First-principles data

HgF (mercury(I) fluoride) (space group I4/mmm) was studied in rev-vdW-DF2, where its volume equals 18.9 Å³/atom. In experiments on HgF (I4/mmm), the volume is 18.25 Å³/atom (diffraction).
InBi (indium bismuthide) (space group P4/nmm) (-2.4% uniaxial strain along [001]) was studied in PET-OMat-S (machine-learned potential), where its volume equals 31.2 Å³/atom. As measured, unstrained InBi (P4/nmm) has a volume of 29.88 Å³/atom (diffraction).
Ni3Cu3Sn2 (space group Pm) was studied in DFT (r2SCAN), where its volume equals 13.2 Å³/atom.
PbHfO₃ (lead hafnate) (space group P4mm) was studied in DFT (r2SCAN), where its volume equals 14.3 Å³/atom. In experiments on PbHfO3 (Pbam), the volume is 13.97 Å³/atom (diffraction).
Within DFT (PBE), MoGa₄ (space group Immm) is found to have a volume of 17.8 Å³/atom.
Within DFT (PBE), HfZrTi₂Re₈ (space group P3m1) is found to have a volume of 16.9 Å³/atom.
HfMoN₂ (space group P6̄m2) was studied in DFT (r2SCAN), where its volume equals 10.8 Å³/atom.
Within DFT (PBE), orthorhombic tridymite (silicon dioxide) (space group C222₁) (-0.5% uniaxial strain along [100]) is found to have a volume of 15.6 Å³/atom. Measurements on unstrained SiO2 (C2221) find a volume of 15.08 Å³/atom (diffraction).
CuAl5 (space group P-3m1) (-3% uniaxial strain along [0001]) was studied in MACE-MPA-0 (machine-learned potential), where its volume equals 15.4 Å³/atom.
Within PET-OMAD-S (machine-learned potential), Hf₂ZrGeS₈ (space group Pmm2) (at 4.5 GPa) is found to have a volume of 18.8 Å³/atom.
SrGaSb (space group R3) was studied in PET-OMAD-S (machine-learned potential), where its volume equals 29.9 Å³/atom.
Within DFT (LDA), antifluorite potassium telluride (+0.5% biaxial strain in the (110) plane) is found to have a volume of 41.6 Å³/atom. Experimentally, unstrained K2Te (Fm-3m) has a volume of 45.15 Å³/atom (diffraction).
Ge₃Si₅ (space group Cm) (at 6 GPa) was studied in Tersoff (force field), where its volume equals 19.7 Å³/atom.
Within DFT (r2SCAN), Mg2Cd6S3Se5 (space group Cm) (+2% biaxial strain in the (001) plane) is found to have a volume of 27.3 Å³/atom.
Within DFT (PBEsol), Pb₂FeBiO₆ (space group Fm3̄m) (at 2.5 GPa) (remark: not the ground state) is found to have a volume of 13.2 Å³/atom.
Within DFT (PBEsol), Mn₂TiMoO₇ (space group Cm) is found to have a volume of 13.0 Å³/atom.
K2ZnZrO4 (space group F-43m) (at 1.5 GPa) was studied in PET-MAD-S 1.6 (machine-learned potential), where its volume equals 21.3 Å³/atom.
gray tin (tin) was studied in DFT (r2SCAN), where its volume equals 35.4 Å³/atom. Experimentally, Sn (Fd-3m) has a volume of 34.19 Å³/atom (diffraction).
Within SevenNet-l3i5 (machine-learned potential), Cs₂PtCl₆ (cesium chloroplatinate) (space group Fm3̄m) (-1.5% uniaxial strain along [001]) is found to have a volume of 32.5 Å³/atom. Experimentally, unstrained Cs2PtCl6 (Fm-3m) has a volume of 29.35 Å³/atom (diffraction).
Within MACE-MPA-0 (machine-learned potential), Cr₃FeSi₄ (space group R3) (+3.6% biaxial strain in the (0001) plane) is found to have a volume of 12.7 Å³/atom.
fluorite-type CoSi2 (space group Fm-3m) was studied in DFT (r2SCAN), where its volume equals 12.6 Å³/atom. In experiments on CoSi2 (Fm-3m), the volume is 12.87 Å³/atom (diffraction).
zinc-blende GaBi (space group F-43m) was studied in DFT (PBEsol), where its volume equals 31.7 Å³/atom.
Within DFT (r2SCAN), KCo₂In₉ (space group P6/mmm) (-3% biaxial strain in the (10-10) plane) is found to have a volume of 22.5 Å³/atom. As measured, unstrained KCo2In9 (P6/mmm) has a volume of 23.63 Å³/atom (293 K, diffraction).
orthorhombic magnesium silicon nitride (space group Pna2₁) (-1% uniaxial strain along [100]) was studied in DFT (PBE), where its volume equals 10.8 Å³/atom.